tetragonal TaMn2Ga [P4/mmm] was studied in DFT (PBEsol) (remark: doubtful), where its magnetocrystalline anisotropy per volume (positive for an easy axis) equals 3.890 MJ/m³.
Within vdW-DF, trigonal RbCoBiCl6 [P312] (no spin) (remark: doubtful: it relaxed to a cell whose proportions differ from the given one's by over 8%) is found to have a volume of 31.4 Å³/atom.
Within PET-OMAD-S (machine-learned potential), CaZrN2 [R-3m] (P2/m order with 50% unlike pairs) is found to have an energy relative to the R-3m order of -0.068 meV/atom.
tetragonal CaGeAs2 [I-42d] was studied in DFT (PBEsol) (remark: doubtful: the gap is so narrow that the bands may be inverted), where its hole mass (harmonic mean over directions) equals 0.178 m_e.
trigonal Pb3STe2 [P-3m1] was studied in r2SCAN meta-GGA, where its shear modulus (Hill average) equals 26.99 GPa, its Young's modulus (Hill average) equals 67.82 GPa, its Poisson's ratio (Hill average) equals 0.256, its longitudinal speed of sound in a polycrystal equals 3.233 km/s and its transverse speed of sound in a polycrystal equals 1.851 km/s.
Ga5N2AsSb2 [I-4m2] was studied in r2SCAN meta-GGA, where its reflectance at 589 nm equals 26.11 %, its refractive index at 589 nm equals 2.760, its extinction coefficient at 589 nm equals 0.896, its refractive index at 193 nm equals 1.625 and its extinction coefficient at 193 nm equals 2.183.
Within HSE06 hybrid DFT, triclinic Cd4ZnHgTe6 [P1] is found to have an energy of formation of -0.53 eV/atom.
monoclinic Ca2N2Br [C2/c] was studied in DFT (PBEsol), where its density of states within about 0.2 eV of the Fermi level equals 0.395 states/eV per atom.
6R-tantalum diselenide (+1% biaxial strain in the (0001) plane, other dimensions held) was studied in HSE06+D3(BJ), where its computed band gap equals 0.00 eV. In the lab, unstrained TaSe2 (phase not stated) shows a band gap of 0 eV (a metal, no gap).
Within MS0, ZnY2SnN4 [I-42m] is found to have a volume of 15.9 Å³/atom.
Within HSE06+D3, C16H24Br4CuN2 [C2] is found to have a volume of 11.3 Å³/atom.
monoclinic Rh8AgAu [P2/m] was studied in HSE03, where its density of states within about 0.2 eV of the Fermi level equals 0.915 states/eV per atom.
Within DFT (PBEsol), rhombohedral MnFe3Ge4 [R3] (on the lattice of MnFe3Si4) is found to have a net moment of 0.12 μB/atom.
Within rev-vdW-DF2, CoNiCl6 [P-31m] is found to have a spin polarisation near the Fermi level of 98.61 % and a largest spin moment on one atom of 0.733 μB.
Within r2SCAN meta-GGA, gamma-Ba4Ta2O9 [P63/m] (-2.4% uniaxial strain along [1-100]) is found to have a volume of 17.6 Å³/atom. In experiments on unstrained Ba4Ta2O9 (P63/m), the volume is 17.83 Å³/atom (diffraction).
tetragonal zirconium titanate [I41md] (at 9 GPa) was studied in DFT (PBEsol), where its hole mass (harmonic mean over directions) equals 1.921 m_e.
rhombohedral Ga7P2As4Sb [R3m] (at 4 GPa) was studied in HSE06 hybrid DFT, where its computed band gap equals 0.74 eV.
Within r2SCAN meta-GGA, orthorhombic HfRuGe [Pnma] is found to have an energy of formation of -0.76 eV/atom.
Within Stillinger-Weber (force field), rhombohedral HgCd4SSe4 [R3m] is found to have a lowest optical phonon at the zone centre (negative if imaginary) of 36.12 cm⁻¹.
Within r2SCAN meta-GGA, rhombohedral Ga7PAs6 [R3m] (on the lattice of Al7PAs6) is found to have a mean distance to the nearest neighbour of 2.436 Å and a mean distance from the Ga site to its 4 nearest neighbours of 2.445 Å.
tetragonal TiGeO4 [I-4] was studied in HSE06 hybrid DFT, where its computed smallest direct gap equals 6.345 eV and its median energy of the optical transitions equals 10.29 eV.
W2N [P42/mnm] was studied in DFT (PBEsol), where its energy of formation equals -0.09 eV/atom. Experiment gives W2N (Fm-3m) a formation enthalpy of -71.9 kJ/mol.
Within PET-MAD-S 1.6+D3(BJ) (machine-learned potential), monoclinic SrTiV2O8 [C2/m] is found to have a lowest optical phonon at the zone centre (negative if imaginary) of 21.17 cm⁻¹.
triclinic C6H10Cl4N4Pt [P-1] (at 1.5 GPa) was studied in PET-OMAD-S+D3(BJ) (machine-learned potential), where its volume equals 10.7 Å³/atom. When C6H10Cl4N4Pt (P-1) at ambient pressure is measured, the volume is 12.15 Å³/atom (293 K, diffraction).
tetragonal Sn2CdS3 [I4/mmm] was studied in DFT-LDA, where its energy of formation equals -0.54 eV/atom.
Within BLYP+D3(BJ), tetragonal Li4Sr4Bi3Sb [I4mm] (remark: doubtful) is found to have a mean electron mass of 0.50 m_e.
Within TM, monoclinic strontium yttrium ruthenate [C2/m] is found to have a net moment of 0.30 μB/atom.
Within r2SCAN meta-GGA, rhombohedral Y3MoO6 [R-3] (remark: doubtful: it includes the strain energy of another functional's geometry) is found to have an energy of formation of -3.25 eV/atom.
cubic K3TeF [Pm-3m] was studied in WC, where its hole mass (harmonic mean over directions) equals 0.674 m_e.
cubic Fe8Co4GaGe3 [P-43m] was studied in AM05, where its net moment equals 1.24 μB/atom.
Within r2SCAN meta-GGA, monoclinic NbVMo4 [P21/m] (+1.2% biaxial strain in the (001) plane) is found to have a volume of 15.8 Å³/atom.
cubic Cu4Sb6N12O [I-43m] was studied in MACE-MPA-0 (machine-learned potential), where its energy of formation equals 0.72 eV/atom.